Simulation summary

Ba2 Co1 O6 Os1 (Fm-3m)
functional: MACE-MPA-0 (machine-learned potential)
remark: not the ground state
bulk modulus: 105 GPa

Ca2PdAu3Cd2 (P3m1), on the lattice of Ca2PdAu3In2
functional: GGA-PBEsol
bulk modulus: 77 GPa

As4 W1 (C2/c)
functional: GGA-PBEsol
bulk modulus: 107 GPa

Au2Cu2SnBi (Cmcm)
functional: PET-OMat-S (machine-learned potential)
bulk modulus: 89 GPa

Co5 Fe1 Mg2 (I4/mmm)
functional: MACE-MPA-0 (machine-learned potential)
bulk modulus: 128 GPa

As1 Ba4 Br1 Te2 (I4/mmm)
functional: GGA-PBEsol
bulk modulus: 30 GPa

In1 Mo1 O4 (Cmmm)
functional: MACE-MPA-0 (machine-learned potential)
bulk modulus: 176 GPa

Sr2ZnPAs (Cmc21)
functional: GGA-PBEsol
bulk modulus: 50 GPa

S1 Ta1 Te3 Zr1 (P3m1)
functional: rVV10
bulk modulus: 34 GPa

Al2 Ba1 O6 Zr1 (P4/mmm)
functional: MACE-MPA-0 (machine-learned potential)
bulk modulus: 175 GPa

Ta7Co (Im-3m)
functional: PET-OMat-S (machine-learned potential)
bulk modulus: 190 GPa

FeCo4Pt (F-43m), on the lattice of NbCo4Pt
functional: r²SCAN
bulk modulus: 166 GPa

Al3 Nb4 (P6/mmm)
functional: PET-OMAD-S (machine-learned potential)
bulk modulus: 149 GPa

As1 Ga3 In1 Sb3 (Amm2)
functional: PET-OMat-S (machine-learned potential)
bulk modulus: 45 GPa

SrCd3Ga2 (P6/mmm), on the lattice of SrAg3Ga2
functional: GGA-PBEsol
bulk modulus: 93 GPa

Mo1 O12 Sc6 (R-3)
functional: PET-OMat-S (machine-learned potential)
bulk modulus: 160 GPa

Li1 Te2 V1 (P6_3/mmc), in the LiNbTe2 lattice
functional: r²SCAN
bulk modulus: 41 GPa

gallium vanadate (Pnc2)
functional: GGA-PBEsol
bulk modulus: 191 GPa

La4 Pd1 Pt3 Si4 (Cc)
functional: PET-OMat-S (machine-learned potential)
bulk modulus: 100 GPa

Ni6BBi2 (Fm-3m)
functional: GGA-PBEsol
bulk modulus: 157 GPa

Hf1 Lu3 N4 (Cmmm)
functional: PET-OMAD-S (machine-learned potential)
bulk modulus: 217 GPa

Ag3 Pt2 (I4/mmm)
functional: EAM (force field)
bulk modulus: 150 GPa

N1 Pb1 Sc1 Ti1 (P-3m1), in the ScTiSnN lattice
functional: GGA-PBEsol
bulk modulus: 147 GPa

Co2 Mn3 (C2/m)
functional: MACE-MPA-0 (machine-learned potential)
remark: not the ground state
bulk modulus: 123 GPa

Fe3Ir5 (P2/m)
functional: MACE-MPA-0 (machine-learned potential)
bulk modulus: 248 GPa

GeSi8C (R3m)
functional: GGA-PBEsol
bulk modulus: 96 GPa

O4 Pb1 Pt1 (P2/m)
functional: SevenNet-l3i5 (machine-learned potential)
bulk modulus: 84 GPa

Cr7 V1 (I4/mmm)
functional: SevenNet-l3i5 (machine-learned potential)
bulk modulus: 246 GPa

Br2 Co1 Cu1 I2 (P1)
functional: GGA-PBEsol
bulk modulus: 10 GPa

Pt1 Ru1 W2 (Pmmm)
functional: GGA-PBEsol
bulk modulus: 325 GPa

montroydite (mercuric oxide) (Pnma)
functional: rev-vdW-DF2
bulk modulus: 42 GPa
measured: bulk modulus = 44 GPa (powder, high-pressure X-ray diffraction)

La1 P1 Sb1 Y1 (R3m)
functional: HISS
bulk modulus: 72 GPa